Calculated properties

Formula; Space group; System; lab value; Functional; Remark; Highest-frequency Γ mode without LO–TO splitting [cm⁻¹]
rhombohedral CuGePS; R3m, #160; under +2.25% shear between [1-100] and [11-20]; -; DFT (r2SCAN); without LO-TO splitting; 407
cubic Hf-Sc-Zn-Ga compound HfScZnGa; F-43m, #216; -; -; DFT (r2SCAN); without LO-TO splitting; 236
BeMg3Te4; I-42m; -; -; MACE-MPA-0 (machine-learned potential); without LO-TO splitting; 438
orthorhombic Ta4ZrNbW2Co4; Amm2, #38; biaxially strained by +0.75% in the (001) plane; -; DFT (r2SCAN); without LO-TO splitting; 323
hexagonal cesium rubidium scandium oxide (CsRbSc2O4); P-6m2, #187; -; -; DFT (r2SCAN); without LO-TO splitting; 584
tetragonal Ta-Co compound Ta2Co; I4/mcm, #140; biaxially strained by -2% in the (001) plane; -; hybrid DFT (HSE06); without LO-TO splitting; 322
rhombohedral copper nickel germanide (CuNiGe4); R-3m, #166; -; -; HISS; "doubtful: it relaxed to a cell whose proportions differ from the given one's by over 8%; without LO-TO splitting"; 232
antiperovskite Sr3PbO; Pm-3m; +2% biaxial strain in the (110) plane, other dimensions held; -; AM05; without LO-TO splitting; 235
rhombohedral SrMgC2O6; R-3, #148; -; -; DFT (r2SCAN); without LO-TO splitting; 1455
rhombohedral lutetium selenide (Lu2Se3); R-3c, #167; -; -; DFT (r2SCAN); without LO-TO splitting; 204
tetragonal Si7C; P-4m2, #115; biaxially strained by -1.6% in the (110) plane; -; DFT (r2SCAN); without LO-TO splitting; 595
tetragonal ordered Ga0.2Al0.8P; I-4, #82; biaxially strained by +0.8% in the (001) plane; -; DFT (PBEsol); without LO-TO splitting; 432
GaAlO2; R-3m; +2.4% uniaxial strain along [1-100]; -; PET-MAD-S 1.6 (machine-learned potential); without LO-TO splitting; 766
Sc2Si3Ge; R-3m; -; -; MACE-MPA-0 (machine-learned potential); without LO-TO splitting; 263
cubic sodium niobium selenide (Na3NbSe4); I-43m, #217; -; -; DFT (PBEsol); without LO-TO splitting; 295
tetragonal Ti-Ru-Al compound Ti2Ru3Al; P4/mmm, #123; -; -; DFT (PBEsol); without LO-TO splitting; 371
tetragonal SiC; P4_2/mnm, #136; uniaxial strain ε = -3% along [100]; unstrained SiC (3-layer polytype, F-43m): highest zone-centre phonon = 795 cm⁻¹ (Raman); DFT (PBEsol); without LO-TO splitting; 916
cubic Ti-Ir-Bi compound TiIrBi; F-43m, #216; -; -; PET-OMAD-S (machine-learned potential); without LO-TO splitting; 195
BSi2P; I-42d; -; -; PET-OMAD-S (machine-learned potential); without LO-TO splitting; 765
Mg3Ag2In; P4/mmm; -; -; MACE-MPA-0 (machine-learned potential); without LO-TO splitting; 220
TaV2SiC4; P3m1; -; -; DFT (r2SCAN); without LO-TO splitting; 746
hexagonal ordered Mg0.5Cd0.5I; P6_3/mmc, #194; -; -; vdW-DF3-opt2; without LO-TO splitting; 283
cubic potassium barium titanium oxide (KBaTi2O6); Fm-3m, #225; -; -; PET-OMat-S (machine-learned potential); without LO-TO splitting; 715
tetragonal AgCu2SbTe4; I-42m, #121; at 6 GPa; -; PET-OMat-S (machine-learned potential); without LO-TO splitting; 212